Calculated properties

trigonal ordered Ga₀.₅Al₀.₅N (No. 156) was studied in PET-OMAD-S+D3(BJ) (machine-learned potential), where its V/N equals 11 Å³/atom.

Within MACE-MPA-0+D3(BJ) (machine-learned potential), tetragonal SnTiPb₂O₆ (No. 99) is found to have a V/N of 13 Å³/atom.

AuCdSb (F-43m) (+1.2% uniaxial strain along [001]) was studied in PBE, where its ρ equals 9.613 g cm⁻³, its mean nearest-neighbor separation equals 2.892 Å, its minimum first-shell coordination distance d_min of Au equals 2.892 Å, its maximum distance from Au to its first-shell neighbors equals 2.892 Å and its average Poisson strain equals -0.507 %.

EuZn2Ge2 (P4/nmm) (+4.5% biaxial strain in the (110) plane) was studied in PBEsol, where its V/N equals 20 Å³/atom.

orthorhombic Pb₂Ni₂CaO₇ (No. 36) was studied in r²SCAN, where its highest spin magnetic moment among all atomic sites equals 1.600 Bohr magnetons.

rock-salt SnS (Fm-3m) (on the lattice of SnSe) was studied in SevenNet-l3i5 (machine-learned potential), where its G_Hill equals 20.00 GPa, its polycrystalline Young's modulus (Hill) equals 50.33 GPa, its elastic constant C11 equals 72.61 GPa, its elastic constant C12 equals 15.83 GPa, its elastic constant C44 equals 15.76 GPa and its Poisson's ratio (Voigt–Reuss–Hill average) equals 0.259. As measured, SnS (Pnma) has a shear modulus of 23.1 GPa (at room temperature, from the speeds of sound, on a sintered polycrystal). As measured, unstrained SnS (Pnma) has a Young's modulus of 39.6 GPa (ultrasonic pulse echo) and a Poisson's ratio of 0.37 (ultrasonic pulse echo).

Within PBE, trigonal Zn₂MgSe₃ (No. 156) is found to have an ε_s of 10.

Within GFN1-xTB (tight binding), Si2GeN4 (P21/m) (+2% uniaxial strain along [010], other dimensions held) is found to have a lowest ω_opt(Γ) (< 0 if imaginary) of 111.0 cm⁻¹.

Within MACE-MPA-0 (machine-learned potential), trigonal PbHgSTe (No. 156) is found to have a G_Hill of 4.96 GPa, a polycrystalline Young's modulus (Hill) of 14.09 GPa, an elastic constant C11 of 47.71 GPa, an elastic constant C12 of 39.84 GPa, an elastic constant C13 of 23.49 GPa and an elastic constant C33 of 25.06 GPa.

orthorhombic AlTlPAs (No. 25) was studied in BLYP, where its lowest ω_opt(Γ) (< 0 if imaginary) equals 62.03 cm⁻¹.

tetragonal lithium nickel dioxide (No. 141) was studied in PBE, where its density of electronic states g(E) within roughly 0.2 eV on either side of the Fermi level equals 0.314 states/eV per atom and its ΔE relative to R3̄m equals -9.66 meV per atom.

Within LDA, Mo2PtAg (Pmm2) (-3.6% uniaxial strain along [010], other dimensions held) is found to have a mean nearest-neighbor separation of 2.648 Å, a minimum first-shell coordination distance d_min of Ag of 2.659 Å and a maximum distance from Ag to its first-shell neighbors of 2.825 Å.

Within PBE, rhombohedral lithium orthotellurate (No. 148) is found to have a V/N of 10 Å³/atom. In experiments on Li6TeO6 (R-3), the volume is 9.70 Å³/atom (diffraction).

CoAgAl2 (P4/mmm) was studied in MACE-MPA-0 (machine-learned potential) (remark: not the ground state), where its lowest ω_opt(Γ) (< 0 if imaginary) equals 120.2 cm⁻¹.

Within LDA, trigonal HgPt₂Te₃ (No. 164) (ε_biax = -1% in the (0001) plane) is found to have a density of electronic states g(E) within roughly 0.4 eV on either side of the Fermi level of 0.232 states/eV per atom.

A sheet of W2MoS3Se3 was studied in PBEsol, where its calculated min. direct gap equals 1.750 eV.

monoclinic SnGeSi₂O₈ (No. 6) (uniaxial [001] strain of +1.6%) was studied in r²SCAN, where its CBM effective mass equals 0.36 m_e.

Within PBEsol, Rh (Fm-3m) (remark: doubtful) is found to have a mean nearest-neighbor separation of 2.672 Å and an average Rh-site bond length (12 nearest neighbors) of 2.672 Å.

Within PBEsol, TaNbCo6 (P4/mmm) (-1.6% biaxial strain in the (001) plane) (remark: doubtful) is found to have an energy relative to the unstrained structure of 8.605 meV per atom.

trigonal Al₂GaP₃ (No. 156) (-1.5% biaxial (112̄0) strain at constant perpendicular cell length) was studied in LDA, where its directionally averaged hole effective mass (harmonic mean) equals 0.286 m_e.

trigonal ordered Sn₁.₅Si₀.₅C (No. 156) (at 8 GPa) was studied in rVV10, where its density of electronic states g(E) within roughly 0.2 eV on either side of the Fermi level equals 0.293 states/eV per atom.

Within LDA, monoclinic VPtGeSi (No. 6) is found to have a density of electronic states g(E) within roughly 0.2 eV on either side of the Fermi level of 0.640 states/eV per atom.

Within WC, rhombohedral Pb₅C₃Ge₂ (No. 160) (at 2.5 GPa) is found to have a density of electronic states g(E) within roughly 0.2 eV on either side of the Fermi level of 0.291 states/eV per atom.

Within PBE, hexagonal Mg₄PCl₅ (No. 189) is found to have a CBM effective mass of 0.33 m_e.